Within DFT (PBE), SnSrNb2O6 (P4/mmm) is found to have a volume of 13 Å³ per atom.

Within DFT (PBE), Sr₂NbZrO₆ (P4/mmm) is found to have a volume of 14 Å³ per atom.

Within revPBE, CuCl (Fm-3m) is found to have a volume of 18 Å³ per atom. When CuCl (P63mc) is measured, the volume is 21.25 Å³/atom (diffraction).

Y₂GeSiO₇ (Cm) ((001)-plane biaxial strain: -1%) was studied in DFT (PBEsol), where its volume equals 13 Å³ per atom.

Within DFT (PBEsol), CdZn₄S₅ (R3m) (uniaxial [0001] strain of +2%) is found to have a volume of 20 Å³ per atom.

Within r2SCAN meta-GGA, Ga (I4̄3d) ((111)-plane biaxial strain: +0.5%) is found to have a volume of 18 Å³ per atom. In the lab, unstrained Ga (Cmcm) shows a volume of 18.68 Å³/atom (257 K, diffraction).

Within DFT (PBEsol), HfSiO₄ (P6̄m2) is found to have a volume of 23 Å³ per atom. Measurements on HfSiO4 (I41/amd) find a volume of 10.73 Å³/atom (diffraction).

Within DFT (PBEsol), MgCdZnTe₃ (P3m1) is found to have a volume of 32 Å³ per atom.

GeSi₃ (P2₁/m) (P = 4.5 GPa) was studied in Tersoff (force field), where its volume equals 20 Å³ per atom.

Ti₄GeSi₇ (C2) (uniaxial [001] strain of -1.2%) was studied in PET-OMat-S (machine-learned potential), where its volume equals 14 Å³ per atom.

Within DFT (PBEsol), InS (Pnnm) is found to have a volume of 23 Å³ per atom. Experimentally, it has a volume of 23.29 Å³/atom (diffraction).

Within PET-OMat-S (machine-learned potential), RuCoIr₂Si₈ (P2/m) is found to have a volume of 15 Å³ per atom.

Within MEAM (force field), CuCo₇ (P4/mmm) ((001)-plane biaxial strain: -0.5%) is found to have a volume of 11 Å³ per atom.

MgZn₅O₆ (Cm) ((001)-plane biaxial strain: +1.6%) was studied in DFT (PBE), where its volume equals 13 Å³ per atom.

Within DFT (PBE), Hg₂SSe (P3m1) ((0001)-plane biaxial strain: -3.6%) is found to have a volume of 28 Å³ per atom.

Within DFT (PBE), Pt2Si (P63/mmc) (at 16 GPa) is found to have a volume of 14 Å³ per atom. Experiment gives Pt2Si (I4/mmm) at ambient pressure a volume of 15.49 Å³/atom (diffraction).

Mg₂TiSiO₆ (R3) ((101̄0)-plane biaxial strain: -1.6%) was studied in rigid-ion Morse (force field), where its volume equals 10 Å³ per atom.

Within PET-MAD-S 1.6 (machine-learned potential), In₂GaAl₃Sb₆ (Cm) is found to have a volume of 31 Å³ per atom.

Within PET-OMat-S (machine-learned potential), CuCoPtNi (Pmmm) (+0.75% biaxial strain in the (100) plane) is found to have a volume of 12 Å³ per atom.

Within DFT (PBE), Ga₂Al₃Sb₅ (Cm) ((001)-plane biaxial strain: -4.5%) is found to have a volume of 28 Å³ per atom.

cotunnite-type SnCl₂ (Pnma) was studied in rev-vdW-DF2, where its volume equals 26 Å³ per atom. When it is measured, the volume is 26.49 Å³/atom (diffraction).

Within PBE+D3(BJ), SnMgO₂ (P4mm) is found to have a volume of 17 Å³ per atom.

MoMnHgAl₉ (P6̄m2) was studied in DFT (PBE), where its volume equals 17 Å³ per atom.

Nb₂Se₅ (I4/mmm) was studied in DFT (PBEsol), where its volume equals 39 Å³ per atom.